Simulation summary

Nb2ReZn in P4/mmm, no. 123; PET-OMat-S (machine-learned potential); C44: 91.16 GPa; polycrystalline Poisson's ratio ν (Hill average): 0.339; vL (polycrystal): 4.914 km/s; transverse elastic wave velocity in the polycrystal: 2.424 km/s; Debye temperature ΘD from the average sound velocity: 318.2 K
Ba2SnS3 in C2/c, no. 15; PBEsol; atomic volume: 29.5 Å³/atom
MgZn3Se3Te in P3m1, no. 156; PBEsol; harmonic average of the effective mass of holes over crystal directions: 0.267 mₑ; Voigt–Reuss–Hill shear modulus: 22.08 GPa; Young's modulus (Voigt–Reuss–Hill average): 58.46 GPa; C11: 86.95 GPa; C12: 42.32 GPa
Al2CTe in P-4m2; LDA; electronic density of states near the Fermi level (within about 0.4 eV): 0.191 states/eV per atom
InGa3As2Sb2 in R3m, no. 160; HISS+SOC; atomic volume: 26.8 Å³/atom
L12 VPt3, -1.5% uniaxial strain parallel to [001]; PBEsol; atomic volume: 14.4 Å³/atom [measured: unstrained VPt3 (Pm-3m): volume = 14.49 Å³/atom (diffraction)]
CdSiCl6 in R-3, no. 148; GW (G0W0@r²SCAN); calculated band-gap energy: 4.64 eV
Li2SiO3 in Cc, no. 9; DD-r²SCANH+SOC; calculated smallest direct gap: 9.709 eV
ScIrRh6 in Fm-3m, no. 225; PBEsol; atomic volume: 13.9 Å³/atom
MgTiRhIn in F-43m, no. 216; r2SCAN; D_calc: 7.241 g/cc; ⟨dNN⟩: 2.784 Å; unit cell dimension a: 6.431 Å; mean In-site bond distance (CN = 8): 2.784 Å
PtNi2Si2 in P4/mbm; MACE-MPA-0 (machine-learned potential); C11: 207.9 GPa; C12: 211.8 GPa; C13: 169.6 GPa; C33: 242.4 GPa; C44: 31.88 GPa
Cd2La2CuAgP4 in Cm, no. 8; PBEsol; wavenumber of the lowest-lying optical phonon at the Brillouin zone centre (negative if imaginary): 64.88 cm-1
Be3Zn3S2Se4 in Cm, no. 8; SevenNet-l3i5 (machine-learned potential); Voigt–Reuss–Hill shear modulus: 32.36 GPa; Young's modulus (Voigt–Reuss–Hill average): 84.22 GPa; polycrystalline Poisson's ratio ν (Hill average): 0.301; vL (polycrystal): 5.136 km/s; transverse elastic wave velocity in the polycrystal: 2.740 km/s; Debye temperature ΘD from the average sound velocity: 339.4 K
Sn5Ge4Pb3 in Cm, no. 8; N12; atomic volume: 32.6 Å³/atom
TaTi2S5Se in P3m1, no. 156; rVV10 (remark: without LO-TO splitting); highest phonon wavenumber at q = 0 (without LO–TO splitting): 376 cm-1
SnGe in P-6m2, no. 187, -1.5% uniaxial strain parallel to [0001]; LDA; calculated band-gap energy: 0.00 eV
Ba3Lu4O9 in R32, no. 155; r²SCAN+D3(BJ); wavenumber of the lowest-lying optical phonon at the Brillouin zone centre (negative if imaginary): 27.91 cm-1; ε∞ (isotropic average): 4.037; polarization-averaged long-wavelength refractive index: 2.009; linear birefringence (e-ray index minus o-ray index): 0.043
IrSn2 in Fm-3m, no. 225; r²SCAN+rVV10; electronic density of states near the Fermi level (within about 0.2 eV): 0.392 states/eV per atom; mean Fermi velocity ⟨vF⟩: 8.237 10⁵ m/s; ħω_p (directional average): 5.990 eV; orientation-averaged ρλ product: 12.29 10⁻¹⁶ Ω m²
SrGe4O9 in C2, no. 5; HSE06; K0: 125 GPa
HfGa2Al3 in P-4m2, no. 115; PBEsol; electronic density of states near the Fermi level (within about 0.2 eV): 0.386 states/eV per atom
Ba4Ge3O10 in I4/mmm, +1.5% uniaxial strain along [110]; PET-MAD-S 1.6+D3(BJ) (machine-learned potential) (remark: without LO-TO splitting); highest phonon wavenumber at q = 0 (without LO–TO splitting): 625 cm-1
MgLaLuSiO6 in R3, no. 146; r2SCAN (remark: without LO-TO splitting); highest phonon wavenumber at q = 0 (without LO–TO splitting): 764 cm-1
LaNiBi in F-43m, +2.4% shear strain between [001] and [110]; AM05; E_strained − E_unstrained: 1.259 meV atom⁻¹; stress in shear: 0.689 GPa
Fe8Co2GaSn in I4/mmm, no. 139; r²SCAN+rVV10; electronic density of states near the Fermi level (within about 0.4 eV): 0.621 states/eV per atom; spin polarization near EF: -50.58 %; max. atomic spin moment ms: 2.942 μ_B